BInN₂ (P3m1) / GW (G₀W₀@PBE) / theoretical smallest valence-to-conduction band gap at the same k-point: 1.597 eV
AlInN₂ (Cm) / LAK / theoretical smallest valence-to-conduction band gap at the same k-point: 1.870 eV; vs experiment: Al0.5In0.5N (alloy, wurtzite, P63mc): optical gap = 2.56 eV (film, sputtered on sapphire, degenerate n-type 10^20-10^21 cm-3, Burstein-Moss shifted)
Cd6S4SeTe (P3m1) / HSE06+D3(BJ)-ATM / theoretical smallest valence-to-conduction band gap at the same k-point: 0.536 eV
orthorhombic perovskite barium metatitanate, -2.4% equibiaxial strain in (100) / GW (G₀W₀@PBEsol) / theoretical smallest valence-to-conduction band gap at the same k-point: 4.047 eV; vs experiment: unstrained BaTiO3 (tetragonal, P4mm): smallest direct gap = 3.13 eV (single crystal, 298 K, from k^2 extrapolation, optical absorption edge)
BiSSbTe₂, 2D slab, isotropic in-plane strain of +1.5% / HSE06@PBE / theoretical smallest valence-to-conduction band gap at the same k-point: 1.465 eV
Mg3ZnS3Se (Pmm2), -1% biaxial strain in the (001) plane / GGA-PBE / theoretical smallest valence-to-conduction band gap at the same k-point: 2.653 eV
Ge₃N₈Si₂Sn (Pm), uniaxial [010] strain of +1.6% / HSE06@PBE / theoretical smallest valence-to-conduction band gap at the same k-point: 3.598 eV
Ruddlesden-Popper O₄Sr₂Zr, uniaxial [110] strain of -0.5% / GGA-PBE / theoretical smallest valence-to-conduction band gap at the same k-point: 3.369 eV
CdZnSSe (P3m1), at 4 GPa / PBE+D3(BJ) / theoretical smallest valence-to-conduction band gap at the same k-point: 0.766 eV; vs experiment: Cd0.5Zn0.5S0.5Se0.5 (wurtzite, P63mc): band gap = 2.45 eV (film, 300 K, optical transmission)
GaN₄Sc₃ (P6₃mc), at the lattice parameters of In₃GaN₄ / LDA / theoretical smallest valence-to-conduction band gap at the same k-point: 2.113 eV
chalcopyrite CuGaSe2 (I-42d) / HSE / theoretical smallest valence-to-conduction band gap at the same k-point: 1.145 eV; vs experiment: band gap = 1.67 eV (chalcopyrite)
BaPCl (Cc), -1% biaxial strain in the (001) plane / HSE06@PBE / theoretical smallest valence-to-conduction band gap at the same k-point: 1.718 eV
CdSO4 (Cmcm) / HSE / theoretical smallest valence-to-conduction band gap at the same k-point: 5.426 eV
AlB₃N₄ (Imm2), under an applied pressure of 3 GPa / HSE03 / theoretical smallest valence-to-conduction band gap at the same k-point: 3.957 eV
CdP₂S₆Zn (C2), (001) biaxial strain, ε∥ = +2%, ε⊥ = 0 / HSE06@PBE / theoretical smallest valence-to-conduction band gap at the same k-point: 3.278 eV
SSeSn (P6₃mc) / B3PW91 / theoretical smallest valence-to-conduction band gap at the same k-point: 2.017 eV
Al₂LaO₆Y (P3̄m1) / GGA-PBE / theoretical smallest valence-to-conduction band gap at the same k-point: 3.645 eV
zirconium chloride (ZrCl₄) (P2/c), -2.4% equibiaxial strain in (010) / r2SCAN+rVV10 / theoretical smallest valence-to-conduction band gap at the same k-point: 3.985 eV
PbSb2O6-type strontium metaantimonate, uniaxial [0001] strain of -2% / PBE+D3(BJ) / theoretical smallest valence-to-conduction band gap at the same k-point: 2.533 eV
Mg4CuGaO6 (P2/m) / HSE03 / theoretical smallest valence-to-conduction band gap at the same k-point: 2.042 eV
CdMgTe₂ (R3m) / optB88-vdW / theoretical smallest valence-to-conduction band gap at the same k-point: 1.210 eV
GeBi4Te7 (P-3m1) / GGA-PBE / theoretical smallest valence-to-conduction band gap at the same k-point: 0.393 eV; vs experiment: band gap = 0.22 eV (0 K, intrinsic conductivity against temperature)
HgNPSi (P3m1), uniaxial [112̄0] strain of +1.5% / rSCAN / theoretical smallest valence-to-conduction band gap at the same k-point: 0.345 eV
LaBiFe2O6 (R3), +2% biaxial strain in the (0001) plane / mBJ / theoretical smallest valence-to-conduction band gap at the same k-point: 2.226 eV; vs experiment: unstrained LaBiFe2O6 (orthorhombic perovskite, Pnma): band gap = 2.17 eV (ceramic, UV-Vis-NIR diffuse reflectance)
Pb2MgMoO6 (C2/m) / HSE06@PBE / theoretical smallest valence-to-conduction band gap at the same k-point: 3.489 eV
Cd₃HgS₆Zn₂ (Cm), +2.4% [100] uniaxial strain, lateral dimensions fixed / RPBE / theoretical smallest valence-to-conduction band gap at the same k-point: 1.190 eV
α-stannous selenide (Pnma) / GGA-PBE (remark: doubtful: the k-points may have missed a band edge, or a crossing of bands) / theoretical smallest valence-to-conduction band gap at the same k-point: 0.897 eV; vs experiment: smallest direct gap = 1.2 eV (orthorhombic, 300 K)
InGa2Al3N6 (P3m1), -2.4% biaxial strain in the (11-20) plane, other dimensions held / HSE06@PBE / theoretical smallest valence-to-conduction band gap at the same k-point: 2.372 eV
MoSeTe, 2D slab / LAK / theoretical smallest valence-to-conduction band gap at the same k-point: 1.293 eV
2H-SiC (P63mc), started as wurtzite / HSE06@PBE / theoretical smallest valence-to-conduction band gap at the same k-point: 5.063 eV; vs experiment: SiC (cubic, F-43m): smallest direct gap = 6.0 eV (300 K)
GeSi2N4 (P21/m), +2% biaxial strain in the (001) plane / HSE06@PBE / theoretical smallest valence-to-conduction band gap at the same k-point: 5.427 eV
Sn2GeSi5 (Cmm2) / WC (remark: doubtful: the gap is so narrow that the bands may be crossed or inverted) / theoretical smallest valence-to-conduction band gap at the same k-point: 0.161 eV